* half-Heusler LuNiSb: PET-OMat-S (machine-learned potential) volume per atom 20.4 Å^3/atom; vs expt.: volume 20.04 Å³/atom (diffraction)
* TlGeTe3 (space group P21/m), at 1 GPa: PET-OMat-S (machine-learned potential) (remark: doubtful: the cells may differ in a second way, such as a distortion that only some of them made, so their differences needn't come from the stated change) volume per atom 30.7 Å^3/atom
* EuNi2Sb2 (space group I4/mmm, No. 139): GGA-PBEsol volume per atom 19.8 Å^3/atom
* Sr2Zn3Ga4Si (space group P-4m2): PET-MAD-S 1.6 (machine-learned potential) volume per atom 19.9 Å^3/atom
* SnPbSeTe (space group P4/nmm, No. 129): rev-vdW-DF2 volume per atom 30.7 Å^3/atom
* Nb2Co4Al3 (space group P-3m1, No. 164): r²SCAN (remark: doubtful) volume per atom 13.4 Å^3/atom
* Pt2ZnAl2 (space group P-3m1), at 8 GPa: HSE volume per atom 15.3 Å^3/atom
* In5Ga2N7 (space group R3m, No. 160): MACE-MPA-0 (machine-learned potential) volume per atom 14.9 Å^3/atom
* VCo4Ga3 (space group P4/mmm, No. 123): PET-OMat-S (machine-learned potential) volume per atom 12.0 Å^3/atom
* Hg2Zn6SeSTe6 (space group Cm, No. 8): r²SCAN volume per atom 28.3 Å^3/atom
* BaSr2RuSb2O6 (space group P3m1, No. 156), +1% isotropic strain within the (0001) plane: GGA-PBEsol volume per atom 15.8 Å^3/atom
* Pb5CdSe3Te3 (space group P3m1, No. 156), -3% isotropic strain within the (11-20) plane: PET-MAD-S 1.6 (machine-learned potential) volume per atom 30.3 Å^3/atom
* BeCo2Si (space group P4/mmm, No. 123): PET-OMat-S (machine-learned potential) volume per atom 9.6 Å^3/atom
* Co4Cu3 (space group I4/mmm, No. 139): PET-OMat-S (machine-learned potential) volume per atom 11.3 Å^3/atom
* YbPt (space group Pm-3m), +2.4% biaxial strain in the (111) plane: r²SCAN (remark: doubtful) volume per atom 20.9 Å^3/atom; vs expt.: unstrained YbPt (Pnma): volume 20.63 Å³/atom (diffraction)
* GaB5N3Sb3 (space group Cm, No. 8): PET-OMAD-S (machine-learned potential) volume per atom 15.4 Å^3/atom